Computed values

Within DFT (PBE), the WC electrode on the HfO₂/SiO₂ bilayer (2.6 nm/0.5 nm) with 2 C at the O plane and 1 Y at the cap plane is found to have an ideal work of separation of 6.98 J m⁻².
KLuSnO₄ in Pnma, #62 was studied in r2SCAN+rVV10, where its total magnetic moment per atom equals 0.00 μ_B/atom.
Within our DFT code (LDA, rigid bands), electron-doped F/Ge₁Si₁/H (ε = +1.2%, n_2D = 1.5×10¹³ cm⁻²) is found to have a Stark shift ΔE_g of 24 meV.
In experiments on Nb5Si3 (I4/mcm), the volume is 15.91 Å³/atom (diffraction). Within DFT (PBE), Nb₅Si₃ in I4/mcm, #140 is found to have a volume per atom of 16.2 A^3/atom.
B₂SeS in P3m1, #156 was studied in rev-vdW-DF2, where its volume per atom equals 15.0 A^3/atom.
wurtzite MgSe in P63mc was studied in r2SCAN meta-GGA, where its total magnetic moment per atom equals 0.00 μ_B/atom.
half-Heusler LaAuPb was studied in r2SCAN meta-GGA, where its volume per atom equals 29.2 A^3/atom.
Within our DFT code (PBEsol), MoSe2: monolayer MoSe2 with 1 Mo, 1 Ti and 1 H added, structure 0a7576 is found to have an energy change from the start of 2.06 eV.
Within VASP (RPBE), Rh/Ru(0001) at +1.5% strain, 140 °C, 100 Pa is found to have a lowest energy of exchange with the subsurface layer of 0.40 eV, an O + H barrier height of 1.26 eV, an E_a(OH + H) of 0.92 eV and a cleaning time (log10 of the value in seconds) of 2.41.
Mg₆Al₂O₉ in P3̄1m, #162 was studied in r2SCAN meta-GGA, where its ρ equals 3.64 g/cm³, its formation energy ΔE_cp relative to the most competing phases equals 75 meV atom⁻¹ and its energy of cohesion equals 5.54 eV atom⁻¹.
Within band alignment in G0W0 (on r2SCAN's bands), the (0001) surface of GaAlSeS2 in P-3m1 is found to have a quasiparticle ionisation energy (IE) from G_0W_0 of 8.41 eV and an E_vac − E_CBM (G0W0, most stable face) of 5.46 eV.
the BaPd₂Ge₂(101) surface in I4/mmm, #139 was studied in r2SCAN+rVV10, where its vacuum work function equals 4.19 eV.